Computed values

Crystal, Space group, Theory, Result, expt.
CsPd2AuTe4, Cmmm, PBE, theoretical least direct gap 0.52 eV, -
MgZnO2, I41/amd, HSE06, theoretical least direct gap 4.88 eV; density 5.31 g/cm³; energy above competing phases 61 meV/atom, "MgZnO2 (alloy, P63mc): band gap = 4.5 eV (film)"
Sr2SnSe4, Ama2, HSE06, theoretical least direct gap 2.46 eV, -
CsSnSb, Imm2, HSE06, theoretical least direct gap 1.27 eV, -
cubic Cs2NaSbCl6, -, HSE06+D3, theoretical least direct gap 4.08 eV; density 3.41 g/cm³; energy above competing phases 0 meV/atom, -
potassium metaborate (KBO2), R-3c, HSE06, theoretical least direct gap 5.98 eV, -
Cs2Ag3I7, Pm, HSE06, theoretical least direct gap 2.11 eV, -
HgSc2O4, Fd-3m, HSE06, theoretical least direct gap 2.98 eV; theoretical band gap with spin-orbit coupling 2.92 eV; density 6.33 g/cm³; energy above competing phases 34 meV/atom, -